rSCAN gives Ta2Si3C5 [P3m1] ([0001] axis strained uniaxially by -1.5%) a calculated electronic band gap of 0.00 eV.
r2SCAN gives MnCo3Se4 [P-43m] (remark: doubtful) a cell parameter a of 5.619 angstrom, a mass density of 5.127 g/cm^3, a mean nearest-neighbour distance of 2.436 angstrom and an average bond length from Co to its 4 closest atoms of 2.435 angstrom.
TASK gives YSbO2S [P3m1] a hole effective mass (harmonic mean over directions) of 0.609 m_e.
HSE06 predicts that TaIrGe [F-43m] (+2% biaxial strain in the (110) plane) has a calculated lowest direct band-gap energy E_dir of 2.160 eV.
PET-OMat-S (machine-learned potential) gives Ag2ZnSiS4 [I-4] ([110] axis strained uniaxially by +0.8%) a cell volume per atom of 21.3 Å3/atom.
r²SCAN+SOC gives AgZn3InS5 [P1] (at p = 3 GPa) a calculated lowest direct band-gap energy E_dir of 1.853 eV.
PBEsol gives Ta3Nb4 [I4/mmm] (biaxial ε_∥ = -0.8%, (001) plane) (remark: without LO-TO splitting) a highest optical phonon frequency at Γ of 207 cm⁻¹.
r2SCAN predicts that BaRh2Cd [R-3m] has a cell volume per atom of 25.5 Å3/atom.
HSE06 gives BaCaTiSnO6 [F-43m] (remark: doubtful: the cell and its end members may not have kept one structure) a formation energy referenced to the Fm-3m phases of Ba2TiSnO6 and Ca2TiSnO6 of 13.18 meV/atom.
HSE06 predicts that SrRuP [P4/nmm] has a formation energy from the elements of -0.98 eV per atom.
HSEsol predicts that MgCrCl6 [R-3] has a maximum local spin moment of 2.176 μ_B.
r²SCAN0 predicts that Al7P2AsSb4 [R3m] (constrained to the Ga7P2AsSb4 lattice) has a calculated electronic band gap of 1.97 eV.
LC-ωPBE predicts that Hg6S5Te [P3m1] has a calculated electronic band gap of 3.72 eV.
PBEsol gives Ga4NAs3 [Pmm2] (on the lattice of Ga4NP3) (remark: without LO-TO splitting) a highest optical phonon frequency at Γ of 587 cm⁻¹.
In the lab, ScGe (Cmcm) shows a = 4.007, b = 10.06, c = 3.762 Å (powder, diffraction, on the paper's own axes). r2SCAN gives ScGe [Cmcm] (biaxial ε_∥ = +1.6%, (001) plane) a cell parameter a of 4.072 angstrom, a cell parameter along the b axis of 10.25 angstrom, a unit-cell parameter c of 3.737 angstrom, a mass density of 5.008 g/cm^3, a mean nearest-neighbour distance of 2.713 angstrom and a shortest Sc nearest-neighbour distance of 2.805 angstrom.
HSE06 gives Ce3Tl3Se2STe3 [Cm] a calculated electronic band gap of 1.95 eV.
r2SCAN predicts that NbTiC [P4/nmm] (remark: doubtful) has a ρ_ab (phonon-limited, 300 K) of 29.15 μΩ-cm.
SevenNet-l3i5 (machine-learned potential) gives Fe2Co3Si [P-3m1] a cell volume per atom of 11.0 Å3/atom.
r²SCAN+D3(BJ) gives NaO2Cl [C2/c] ([001] axis strained uniaxially by +0.5%) (remark: without LO-TO splitting) a highest optical phonon frequency at Γ of 844 cm⁻¹.
PBEsol predicts that Cd4SSe2Te [R3m] has a cell volume per atom of 28.6 Å3/atom.
WC predicts that spinel ZnGa2O4 has a cell volume per atom of 10.4 Å3/atom.
PBEsol predicts that Co5IrNi3 [P31m] has an electronic DOS in a window of about ±0.2 eV centered on the Fermi energy of 1.209 states/eV per atom, a spin polarisation near the Fermi level of -36.63 % and a maximum local spin moment of 1.725 μ_B.
PET-OMat-S (machine-learned potential) gives HfPtNiGa [P-6m2] a Hill shear modulus of 58.85 GPa, an E_Hill of 157.9 GPa, an elastic constant C11 of 244.8 GPa, an elastic constant C12 of 142.9 GPa, an elastic constant C13 of 110.4 GPa and an elastic constant C33 of 277.6 GPa.
r²SCAN+SOC gives Sc3CuGa2AlGe2 [Amm2] a cell volume per atom of 17.1 Å3/atom.
HSE06 predicts that Co4As2P2SeS3 [P1] has a cell volume per atom of 14.0 Å3/atom.
revTPSS gives Zr3O2S [P63/mmc] an electronic DOS in a window of about ±0.4 eV centered on the Fermi energy of 0.494 states/eV per atom.
When Mg3NSb (Pm-3m) is measured, the smallest direct gap is 1.3 eV (film, 295 K, optical absorption onset). optB88-vdW gives antiperovskite Mg3NSb (at p = 2 GPa) a calculated lowest direct band-gap energy E_dir of 1.106 eV.
SevenNet-0 (machine-learned potential) gives YIrInGa4 [P4/mmm] a min. optical phonon freq. at Γ (imag. as negative) of 59.19 cm⁻¹.
PET-MAD-S 1.6 (machine-learned potential) predicts that BaSn3Te4 [Cmmm] (remark: without LO-TO splitting) has a highest optical phonon frequency at Γ of 122 cm⁻¹.
In experiments on unstrained TlSbF4 (P21/c), the volume is 18.04 Å³/atom (diffraction). MACE-MPA-0 (machine-learned potential) predicts that TlSbF4 [C2] (-2% biaxial strain in the (001) plane) has a cell volume per atom of 22.7 Å3/atom.
PET-OMAD-S (machine-learned potential) gives RbInS2 [I4/mcm] a Hill shear modulus of 14.21 GPa, an E_Hill of 35.56 GPa, an elastic constant C11 of 44.01 GPa, an elastic constant C12 of 8.91 GPa, an elastic constant C13 of 7.05 GPa and an elastic constant C33 of 90.06 GPa.
PBEsol predicts that WZnAl2 [I-4m2] (-1% biaxial strain in the (001) plane) has a cell volume per atom of 14.2 Å3/atom.